Calculated properties

Crystal & Space group & System & Method & Remark & Result & lab value \\
\hline
WRuN & P2/m, monoclinic & - & DFT-PBEsol & - & bulk modulus K 348 GPa & - \\
Ti3GaB4 & Pmmm & - & r2SCAN+rVV10 & - & density of electronic states g(E) within roughly 0.2 eV on either side of the Fermi level 0.319 states/eV per atom & - \\
Be2Si2N3Sb & C2, monoclinic & - & r2SCAN+D3(BJ) & doubtful: it includes the strain energy of another functional's geometry & ΔE_f -0.64 eV/atom & - \\
Ga2Sc2BN5 & Imm2, orthorhombic & - & DFT-HSE06 & without LO-TO splitting & maximum zone-center phonon frequency (no LO-TO splitting) 908 cm-1 & - \\
Sc3PtRh2Ga3 & P-62m, hexagonal & - & DFT-r2SCAN & - & calculated electronic band gap 0.00 eV & - \\
ZrSn2S3Se3 & P3m1, trigonal & +1% equibiaxial strain in (0001) & HSE06+D3(BJ) & - & calculated E_g (direct) 1.595 eV; strain-induced change in total energy 2.229 meV per atom; mean in-plane normal stress in the tension-positive convention 1.523 GPa & - \\
MgIr2Ga & P4/mmm, tetragonal & - & DFT-PBEsol & - & density of electronic states g(E) within roughly 0.2 eV on either side of the Fermi level 0.288 states/eV per atom; Hill-averaged shear modulus G_H 105.5 GPa; Hill-averaged Young's modulus 270.5 GPa; elastic modulus C11 357.1 GPa; elastic modulus C12 113.0 GPa; elastic modulus C13 151.2 GPa & - \\
Ga2Te5 & I4/m, tetragonal & +0.75% [100] uniaxial strain & HSE12 & - & atomic volume 32.7 A^3/atom & - \\
Pt3Ni2Au & P4/mmm, tetragonal & - & PET-OMat-S (machine-learned potential) & - & lowest zone-center optical phonon frequency (negative if imaginary) 53.15 cm-1 & - \\
Mg2GeO4 & Imma & - & DFT-PBEsol & - & lowest zone-center optical phonon frequency (negative if imaginary) 149.9 cm-1; average electronic part of the relative permittivity 3.440; average κ_L at 300 K 18.43 W/m-K; directionally averaged lattice thermal conductivity at 300 K without isotope scattering 18.84 W/m-K; static refractive index n(0) averaged over directions 1.855 & Mg2GeO4 (Fd-3m): refractive index 1.769 (powder, at 589 nm, grain immersion in white light) \\
Sr3Se2Te & P-3m1, trigonal & - & DFT (LDA) & - & lowest zone-center optical phonon frequency (negative if imaginary) 75.09 cm-1 & - \\
Sc2BiSb5S12 & P1, triclinic & - & GW (G₀W₀@HSE06) & - & calculated electronic band gap 2.84 eV & - \\
CaMg2Ga2N4 & Cm & on the lattice of CaMg2Al2N4 & DFT-r2SCAN & - & static dielectric constant κ 16.2 & - \\
CoIn2Cu & P4/mmm, tetragonal & - & WC & not the ground state & net spin moment 0.18 μB per atom & - \\
FeCo2PtN & P4/mmm, tetragonal & - & TM & - & density of electronic states g(E) within roughly 0.2 eV on either side of the Fermi level 0.592 states/eV per atom; spin polarisation of the electronic states near the Fermi level -59.68 %; maximum atom-resolved spin moment 2.742 Bohr magnetons & - \\
MnNiPdSe6 & P312, trigonal & - & r2SCAN+rVV10 & not the ground state & lattice constant a 6.267 angstrom; lattice constant c 5.217 angstrom; theoretical density 6.492 g cm⁻³; avg. NN distance r_NN 2.425 angstrom & - \\